* cubic HgYbCs₂F₆ (Fm-3m, #225): r2SCAN volume 20.5 Å³ per atom
* tetragonal Ga₂Ir₂Ba (I4/mmm, #139): r2SCAN volume 20.6 Å³ per atom
* Li3O3(O2)2 (Imm2): r2SCAN volume 10.0 Å³ per atom
* monoclinic Mo₃Li₄O₁₁ (C2, #5): r2SCAN volume 16.8 Å³ per atom
* tetragonal CoSr₂Si₂O₇ (P4₂/mnm, #136): r2SCAN+U volume 13.9 Å³ per atom
* cubic HgRbCs₂F₆ (Fm-3m, #225): r2SCAN volume 22.0 Å³ per atom
* ReNClF4 (P-1): r2SCAN+rVV10 volume 15.6 Å³ per atom
* orthorhombic PdScY (Pnma, #62): PBEsol volume 22.1 Å³ per atom
* tetragonal SnZn₂BaSb (P4/nmm, #129): r2SCAN volume 26.1 Å³ per atom
* BaMgAsH (P31m): PBE volume 22.4 Å³ per atom
* NaYVO4 (P4/nmm): r2SCAN+U volume 12.4 Å³ per atom
* Ba3MnO4 (Immm): r2SCAN+U volume 20.9 Å³ per atom
* orthorhombic InYBa₂Se₂S₃ (Cmc2₁, #36): PBE volume 28.8 Å³ per atom
* orthorhombic TaCa₂N₃ (Cmc2₁, #36): PBE volume 16.5 Å³ per atom
* K2NaCuF6 (Fm-3m): PBE volume 14.8 Å³ per atom
* orthorhombic Fe₃MoB₂ (Fmm2, #42): r2SCAN volume 10.0 Å³ per atom
* tetragonal VTiCrO₆ (P4₂nm, #102): PBE volume 10.2 Å³ per atom
* Gd3Au4Cd (Im-3m): r2SCAN volume 22.7 Å³ per atom
* Li4Ta5Os4Al3 (P-43m): PBE volume 15.1 Å³ per atom
* trigonal Rb₂WO₄ (dirubidium tungstate) (P-3m1, #164): PBE volume 22.6 Å³ per atom; vs experimental value: Rb2WO4 (C2/m): volume 20.38 Å³/atom (diffraction)
* K3NaP6 (F222): r2SCAN+rVV10 volume 26.2 Å³ per atom
* rhombohedral NaBe₂(BO₃)F₂ (sodium beryllium borate fluoride) (R32, #155): r2SCAN volume 10.1 Å³ per atom; vs experimental value: NaBe2(BO3)F2 (C2): volume 10.66 Å³/atom (diffraction)
* triclinic TiGdTeI₅ (P1, #1): r2SCAN volume 41.1 Å³ per atom
* Ca3GdSi8 (P-4m2): r2SCAN volume 20.3 Å³ per atom
* rhombohedral TaBiRa₂O₆ (R-3, #148): HSE06 volume 16.2 Å³ per atom
* monoclinic TlSbTe₂ (thallium antimony ditelluride) (C2/c, #15): r2SCAN+rVV10 volume 35.1 Å³ per atom; vs experimental value: TlSbTe2 (R-3m): volume 32.93 Å³/atom (diffraction)
* trigonal Bi₂EuLi₃ (P-3m1, #164): r2SCAN volume 24.2 Å³ per atom
* cubic TaNiBa₂O₆ (Fm-3m, #225): r2SCAN volume 12.9 Å³ per atom
* hexagonal Sn₂Ba (P6₃/mmc, #194): r2SCAN volume 36.2 Å³ per atom; vs experimental value: Sn2Ba (P-3m1): volume 34.65 Å³/atom (293 K, diffraction)
* trigonal Eu₂HIF₂ (P-3m1, #164): r2SCAN+rVV10 volume 19.5 Å³ per atom
* tetragonal ThBe₂F₈ (I-4, #82): PBE0 volume 12.5 Å³ per atom
* Ge5Sb2Te5 (Cm): r2SCAN+D4 volume 28.4 Å³ per atom